Task: estimate the PET-MAD-S 1.6 (machine-learned potential) result for a neutral Sb vacancy in IrSb3 (space group Im-3) (32-atom cell, Sb-rich).
Answer: formation energy E$_f$ 3.49 eV

Q: What does rev-vdW-DF2 give for a sheet of rhombohedral graphite (C) (space group R$\bar{3}$m) (4-layer)?
A: The energy of cleavage is 0.39 J m⁻².

Q: What does PBEsol give for the (11-20) surface of SnGeSeTe (space group R3m) (4.2 Å film)?
A: The nearest-neighbor distance averaged over all atoms is 2.657 Å, the distance between the top and bottom atomic planes of the slab is 2.116 Å and the minimum interatomic distance is 2.551 Å.

Q: What does GFN1-xTB (tight binding) give for substitutional tungsten on the titanium site (W$_\text{Ti}$) (next to 6 Se) in Ti$_2$SSe$_3$ (space group P3m1) (1-in-8 replacement) (remark: doubtful: it relaxed to a cell whose proportions differ from the given one's by over 8%)?
A: The density of states N(E) averaged over approximately E$_F$ ± 0.4 eV is 0.886 states/eV per atom.

Task: estimate the PBE result for the Tl$_3$Cl$_2$I (11$\bar{2}$0) surface (space group P$\bar{6}$m2) (6.9 Å slab).
Answer: calculated E$_{gap}$ 2.43 eV

Experiment gives PbS (Fm-3m) a smallest direct gap of 0.41 eV (rocksalt, 300 K, direct).
Q: What does HSE06 give for galena (PbS)?
A: The calculated min. direct gap is 0.976 eV.

When bulk NiSi (Pnma) is measured, the band gap is 0 eV (metallic, no gap).
Q: What does LDA give for the (001) surface of MnP-type NiSi (space group Pnma) (11.2 Å film)?
A: The calculated E$_{gap}$ is 0.00 eV.

As measured, TiSi2 (Fddd) has a work function of 4 eV (approximate mid-value of reported values).
Task: estimate the PBE result for the C49-TiSi$_2$ (001) surface (7.2 Å slab).
Answer: workfunction 4.44 eV

Task: estimate the EAM (force field) result for the NiAg (10$\bar{1}$0) surface (space group R$\bar{3}$m) (5.4 Å slab).
Answer: specific surface energy 1.20 J m⁻²

Task: estimate the revTPSS result for a (001) film of InTaO$_4$ (≈8-Å-thick layer).
Answer: conduction band minimum below the vacuum level 3.77 eV

Task: estimate the LAK result for the ferroelectric NaNO$_2$ (100) surface (3.5 Å slab) (remark: doubtful: it includes the strain energy of another functional's geometry).
Answer: specific surface energy 0.28 J m⁻²

Q: What does PBEsol give for Na3LiH4 (space group Pm-3m)?
A: The electron effective mass is 0.63 mₑ.

Q: What does PBEsol give for substitutional selenium on the arsenic site (Se$_\text{As}$) in zinc-blende GaAs (space group F$\bar{4}$3m) (1-in-16 replacement) (remark: doubtful)?
A: The substitutional energy is 0.33 eV.

When ZrO2 (monoclinic, P21/c) is measured, the mean surface energy is 3.4 J/m² (surface enthalpy, anhydrous surface, averaged over facets, calorimetry on nanoparticles).
Q: What does PBE give for the monoclinic ZrO$_2$ (001) surface (5.2 Å slab) (remark: doubtful: it includes the strain energy of another functional's geometry)?
A: The specific surface energy is 1.03 J m⁻².

Task: estimate the PBE result for the Pd$_2$In$_3$ (10$\bar{1}$0) surface (space group P$\bar{3}$m1) (4.0 Å slab).
Answer: nearest-neighbor distance averaged over all atoms 2.715 Å, distance between the top and bottom atomic planes of the slab 2.923 Å and minimum interatomic distance 2.708 Å

Q: What does PET-OMat-S (machine-learned potential) give for a neutral phosphorus vacancy (V$_\text{P}$) in BaZn$_2$P$_2$ (space group I4/mmm) (relative to the pure elements, supercell of 25 atoms)?
A: The formation energy E$_f$ is 1.91 eV.

Q: What does PET-OMat-S (machine-learned potential) give for InCu2Sb (space group P-6m2)?
A: The bulk modulus B is 81 GPa.

Task: estimate the LDA result for the TaNbCN (11$\bar{2}$0) surface (space group P3m1) (6.0 Å slab).
Answer: density of states N(E) averaged over approximately E$_F$ ± 0.2 eV 0.554 states/eV per atom

Task: estimate the PBEsol+D3(BJ) result for a neutral indium vacancy (V$_\text{In}$) in In$_2$AlAs$_3$ (space group I$\bar{4}$m2) (relative to the pure elements, supercell of 30 atoms) (remark: doubtful: it includes the strain energy of another functional's geometry).
Answer: formation energy E$_f$ 3.69 eV

Q: What does r2SCAN give for Si substituting for Ge (site 1 of 2) in Ge (space group P43212) (1 in 24) (remark: doubtful: it includes the strain energy of another functional's geometry)?
A: The substitutional energy is 0.25 eV.

Task: estimate the PET-MAD-S 1.6+D3(BJ) (machine-learned potential) result for NaHFCl (space group R3m).
Answer: V/N 17.1 Å3/atom

Q: What does PBE give for the (11-20) surface of WTiC2 (space group R-3m) (7.6 Å film) (remark: doubtful: it includes the strain energy of another functional's geometry)?
A: The specific surface energy is 3.10 J m⁻².

Q: What does PBE give for the TlSbTe$_2$ (11$\bar{2}$0) surface (space group R$\bar{3}$m) (9.0 Å slab)?
A: The nearest-neighbor distance averaged over all atoms is 2.981 Å, the distance between the top and bottom atomic planes of the slab is 6.991 Å and the minimum interatomic distance is 2.843 Å.

Q: What does RPBE give for a neutral germanium vacancy (V$_\text{Ge}$) (next to 3 Si and 1 Sn) in Sn$_2$GeSi (space group P3m1) (relative to the pure elements, supercell of 32 atoms) (remark: doubtful: it includes the strain energy of another functional's geometry)?
A: The formation energy E$_f$ is 1.15 eV.

Task: estimate the HSE06@PBE result for substitutional cadmium on the zinc site (Cd$_\text{Zn}$) (next to 3 S and 1 Se) in Zn$_2$SSe (space group R3m) (1-in-14 replacement).
Answer: calculated largest gap near E$_F$ 2.534 eV and calculated E$_{gap}$ (HOMO-LUMO) 2.534 eV

Task: estimate the PBEsol result for a (11-20)-oriented Cs2PtCl3I3 surface (space group R3m) (film thickness 12.1 Å) (remark: doubtful: it includes the strain energy of another functional's geometry).
Answer: specific surface energy 0.11 J m⁻²

Task: estimate the HSE06@PBE result for Mg$_{18}$Te$_{17}$S (space group R3m).
Answer: calculated largest gap near E$_F$ 3.177 eV and calculated E$_{gap}$ (HOMO-LUMO) 3.177 eV

Task: estimate the PBEsol result for substitutional silver on the platinum site (Ag$_\text{Pt}$) in FePtNi$_6$ (space group Fm$\bar{3}$m) (1-in-4 replacement).
Answer: unit cell dimension a 7.103 Å, average distance from the impurity site to the 12 nearest atoms 2.531 Å and ΔV/V (per-atom volumes) 0.222 %

Task: estimate the SevenNet-0 (machine-learned potential) result for a neutral oxygen vacancy (V$_\text{O}$) (4-fold site) in A-La$_2$O$_3$ (La-rich environment, 30 atoms per supercell).
Answer: formation energy E$_f$ 0.27 eV

Task: estimate the PET-OMAD-S (machine-learned potential) result for Ta$_3$WO$_8$ (space group C2/m).
Answer: Voigt–Reuss–Hill shear modulus 110.3 GPa, polycrystalline Young's modulus (Hill) 291.1 GPa and highest Γ-point phonon frequency of the simulation cell 720.0 cm⁻¹

Q: What does SevenNet-0+D3(BJ) (machine-learned potential) give for HfZrTi$_2$O$_8$ (space group Pmmm) (remark: doubtful: the cell and its end members may not have kept one structure)?
A: The energy of mixing ΔE$_{mix}$ (reference states: HfTiO$_4$ and ZrTiO$_4$, both in space group Pmmm) is 0.794 meV/atom.

Experiment gives bulk Cs2O (R-3m) a smallest direct gap of 2.2 eV (powder, 4.2 K, optical absorption).
Q: What does LDA give for the anti-CdCl2-type Cs$_2$O (11$\bar{2}$0) surface (space group R$\bar{3}$m) (6.2 Å slab)?
A: The calculated min. direct gap is 0.755 eV.